Simulation summary

According to SevenNet-0 (machine-learned potential), Zr2CuPdAl2 in C2/m (remark: without LO-TO splitting) has a top optical phonon of 363 cm⁻¹.

At the HSE06 level, BaAg2SiSe4 in I-42m (remark: without LO-TO splitting) shows a top optical phonon of 418 cm⁻¹.

According to PBEsol, PbSnSSe in R3m (at a pressure of 3 GPa) (remark: without LO-TO splitting) has a top optical phonon of 197 cm⁻¹.

At the SevenNet-0+D3(BJ) (machine-learned potential) level, Cd4HgS3Te2 in R3m (remark: without LO-TO splitting) shows a top optical phonon of 276 cm⁻¹.

According to PBEsol, Ti6Al3CN2 in C2/m (remark: without LO-TO splitting) has a top optical phonon of 692 cm⁻¹.

At the PBEsol level, NbRuAs in F-43m (remark: without LO-TO splitting) shows a top optical phonon of 248 cm⁻¹.

At the PBEsol level, Cs2AgAlCl6 in Fm-3m (on the lattice of Cs2KAlCl6) (remark: without LO-TO splitting) shows a top optical phonon of 271 cm⁻¹.

At the r2SCAN+D3(BJ) level, InAlGa2TeSe3 in Cm (+0.8% biaxial strain parallel to (100)) (remark: without LO-TO splitting) shows a top optical phonon of 375 cm⁻¹.

According to PET-OMat-S (machine-learned potential), Ti4PtPd in P4/mmm (remark: without LO-TO splitting) has a top optical phonon of 311 cm⁻¹.

As measured, TeO2 (alpha-TeO2 tetragonal, P41212) at ambient pressure has a highest zone-centre phonon of 784 cm⁻¹ (single crystal, polarized Raman). At the PBEsol level, tellurium dioxide in C2 (at a pressure of 1.5 GPa) (remark: without LO-TO splitting) shows a top optical phonon of 708 cm⁻¹.

According to HSE06, NiAs-type PtSn in P6_3/mmc (-1.5% biaxial strain parallel to (0001)) (remark: without LO-TO splitting) has a top optical phonon of 189 cm⁻¹.

At the SevenNet-0 (machine-learned potential) level, Sn2Si3Ge3 in Pm (+1% uniaxial strain along [001]) (remark: without LO-TO splitting) shows a top optical phonon of 340 cm⁻¹.

At the PBEsol level, SrPd2SiP in I4mm (remark: without LO-TO splitting) shows a top optical phonon of 356 cm⁻¹.

At the r²SCAN level, V4GaGe in P4/mmm (+2% biaxial strain in the (001) plane) (remark: without LO-TO splitting) shows a top optical phonon of 326 cm⁻¹.

At the optB88-vdW level, La3MnSb in P4mm (remark: without LO-TO splitting) shows a top optical phonon of 206 cm⁻¹.

At the PET-OMat-S (machine-learned potential) level, Ta4W in R-3m (remark: without LO-TO splitting) shows a top optical phonon of 159 cm⁻¹.

According to PBEsol, wurtzite aluminum phosphide in P6_3mc (at a pressure of 6 GPa) (remark: without LO-TO splitting) has a top optical phonon of 467 cm⁻¹.

At the PBEsol level, KMg2Cd2P3 in R-3m (at the lattice parameters of KMg2Cd2As3) (remark: without LO-TO splitting) shows a top optical phonon of 368 cm⁻¹.

According to r²SCAN, PtRuAl2 in Fm-3m (remark: without LO-TO splitting) has a top optical phonon of 334 cm⁻¹.

At the PBEsol level, BaCu2P4 in Fddd (at the lattice parameters of BaAu2P4) (remark: without LO-TO splitting) shows a top optical phonon of 420 cm⁻¹.

According to PBEsol, MgCd2S3 in P3m1 (remark: without LO-TO splitting) has a top optical phonon of 355 cm⁻¹.

At the SevenNet-l3i5 (machine-learned potential) level, Au3Ag3Sn2 in P-6m2 (remark: without LO-TO splitting) shows a top optical phonon of 133 cm⁻¹.

According to r²SCAN, YCuTe2 in P3m1 (remark: without LO-TO splitting) has a top optical phonon of 184 cm⁻¹.

At the PBEsol level, CaSn2Sb in P4/mmm (-3% biaxial strain parallel to (001)) (remark: without LO-TO splitting) shows a top optical phonon of 200 cm⁻¹.